{"compound": "RuGaCl6", "space_group": "R-3", "system": "-3% biaxial strain in the (0001) plane", "method": "DFT-HSE06", "max. atomic spin moment ms [μ_B]": 0.796, "E(ε) − E(0) [meV atom⁻¹]": 8.561, "average in-plane normal stress (+ tensile, − compressive) [GPa]": -2.367}
{"compound": "tetragonal Rb2NiF5", "space_group": "P4/mmm, no. 123", "system": "AFM, alternating (001) planes", "method": "DFT-r2SCAN", "max. atomic spin moment ms [μ_B]": 0.832, "total energy relative to the FM-initialised calculation [meV per Ni atom]": -115.9}
{"compound": "monoclinic Pd6Ni", "space_group": "C2/m, no. 12", "method": "DFT-r2SCAN", "max. atomic spin moment ms [μ_B]": 1.227}
{"compound": "trigonal CsInVCl6", "space_group": "P312, no. 149", "system": "spin-parallel state", "method": "DFT-HSE06", "max. atomic spin moment ms [μ_B]": 2.616}
{"compound": "trigonal VHf2Pt2S10", "space_group": "P-3m1, no. 164", "method": "PBE0", "max. atomic spin moment ms [μ_B]": 1.259}
{"compound": "tetragonal Ce2PdIn8", "space_group": "P4/mmm, no. 123", "method": "DFT-PBEsol", "max. atomic spin moment ms [μ_B]": 0.505}
{"compound": "IrF4", "space_group": "Fdd2", "method": "SCAN+rVV10", "max. atomic spin moment ms [μ_B]": 0.697}
{"compound": "cubic Cs2RuI6", "space_group": "Fm-3m, no. 225", "system": "lattice fixed to that of Rb2RuI6", "method": "DFT-r2SCAN", "max. atomic spin moment ms [μ_B]": 1.445}
{"compound": "Ca4CuO5", "space_group": "I4/m", "method": "DFT-HSE06", "max. atomic spin moment ms [μ_B]": 0.729}
{"compound": "β-CrPO4", "system": "AFM, alternating (001) planes", "method": "optB88-vdW", "max. atomic spin moment ms [μ_B]": 2.715, "experimental value": "CrPO4 (Cmcm): ordered moment 2.55 μB (for Cr, give or take 0.1, at 5 K, by neutron diffraction, on a powder)"}
{"compound": "BaIrPtO6", "space_group": "P312", "system": "+1% biaxial strain in the (0001) plane, other dimensions held", "method": "DFT-HSE06", "max. atomic spin moment ms [μ_B]": 1.466, "E(ε) − E(0) [meV atom⁻¹]": 2.525, "average in-plane normal stress (+ tensile, − compressive) [GPa]": 2.934}
{"compound": "monoclinic C14H24CoN2O15As4", "space_group": "C2/c, no. 15", "method": "DFT-HSE06", "remark": "doubtful: the run may have ended in a false, metastable or unconverged electronic or spin state", "max. atomic spin moment ms [μ_B]": 0.908}
{"compound": "trigonal BaRhSO6", "space_group": "P312, no. 149", "method": "DFT-HSE06", "max. atomic spin moment ms [μ_B]": 0.478}
{"compound": "monoclinic Rh5Co", "space_group": "P2/m, no. 10", "system": "120-degree spiral spin configuration", "method": "DFT (LDA)", "max. atomic spin moment ms [μ_B]": 1.540, "total energy relative to the calculation initialised with parallel magnetic moments [meV per Co atom]": 6.296}
{"compound": "rhombohedral LiOsP2O6", "space_group": "R3m, no. 160", "method": "DFT-HSE06", "max. atomic spin moment ms [μ_B]": 2.101}
{"compound": "monoclinic BaV3O8", "space_group": "C2/m, no. 12", "system": "(001) plane strained biaxially by +2%", "method": "DFT-HSE06", "max. atomic spin moment ms [μ_B]": 0.939}
{"compound": "monoclinic Mg2MnIBr5", "space_group": "Cm, no. 8", "system": "AFM, alternating (010) planes", "method": "rVV10", "max. atomic spin moment ms [μ_B]": 4.491, "energy relative to the FM-initialized state [meV per Mn atom]": -0.71}
{"compound": "orthorhombic Au2CoGeS4", "space_group": "Pmn2_1, no. 31", "method": "DFT-HSE06", "remark": "not the ground state", "max. atomic spin moment ms [μ_B]": 2.525}
{"compound": "triclinic La4Ni3PtO10", "space_group": "P-1, no. 2", "method": "DFT-r2SCAN", "max. atomic spin moment ms [μ_B]": 1.624}
{"compound": "AgNiRhCl6", "space_group": "P-31m", "method": "PBEsol+SOC", "max. atomic spin moment ms [μ_B]": 1.400, "max. abs. orbital moment on a single atom [μ_B]": 0.132}
{"compound": "tetragonal Eu2Zn7Al", "space_group": "P-4m2, no. 115", "method": "DFT-r2SCAN", "max. atomic spin moment ms [μ_B]": 6.445}
{"compound": "orthorhombic Ga2CrTeO8", "space_group": "Cmmm, no. 65", "method": "DFT-r2SCAN", "max. atomic spin moment ms [μ_B]": 2.122}
{"compound": "layered LiCrO2", "system": "AFM, alternating (11-20) planes", "method": "PBE0", "max. atomic spin moment ms [μ_B]": 2.841, "experimental value": "LiCrO2 (R-3m): ordered moment 2.68 μB (for Cr, give or take 0.13)"}
{"compound": "monoclinic CrGaSe3", "space_group": "P2_1/m, no. 11", "system": "AFM, alternating (010) planes", "method": "rev-vdW-DF2", "max. atomic spin moment ms [μ_B]": 2.844, "total energy with respect to the ferromagnetically initialized calculation [meV per Cr atom]": -14.56}